{"compound": "TaRuGe", "space_group": "P-6m2", "method": "RPA@r2SCAN", "formation energy [eV/atom]": -0.37}
{"compound": "C14H8Se2", "space_group": "P2_1/c", "method": "r2SCAN+D4", "hole mass (harmonic mean over directions) [m_e]": 3.362}
{"compound": "Ag3AsO4", "space_group": "R3c", "system": "+0.5% uniaxial strain along [11-20]", "method": "DFT-PBEsol", "volume [Å³/atom]": 14.2, "measured": "unstrained Ag3AsO4 (P-43n): volume = 14.31 Å³/atom (diffraction)"}
{"compound": "Mg2Y3", "space_group": "P4/mmm", "system": "P = 1.5 GPa", "method": "DFT (r2SCAN)", "density of states within about 0.2 eV of the Fermi level [states/eV per atom]": 1.210}
{"compound": "HfTe2", "space_group": "P63mc", "method": "DFT (LDA)", "formation energy [eV/atom]": -0.81}
{"compound": "CsKTeF6", "space_group": "P312", "system": "+3.6% [0001]/[11-20] shear strain", "method": "HSE06+BSE", "binding energy of the lowest direct exciton [eV]": 2.199, "energy of the lowest bright exciton [eV]": 3.223, "onset of strong absorption (10 per μm) [eV]": 3.159, "reflectance at 589 nm [%]": 5.426, "refractive index at 589 nm": 1.607}
{"compound": "ZrRuSi", "space_group": "P-62m", "system": "+3.6% [1-100]/[0001] shear strain", "method": "SCAN", "density of states within about 0.2 eV of the Fermi level [states/eV per atom]": 0.420, "energy relative to the unstrained cell [meV/atom]": 8.286, "shear stress [GPa]": 4.706}
{"compound": "ordered Sn2.5Si1.5Pb", "space_group": "Imm2", "method": "hybrid DFT (HSE06)", "density of states within about 0.2 eV of the Fermi level [states/eV per atom]": 0.099}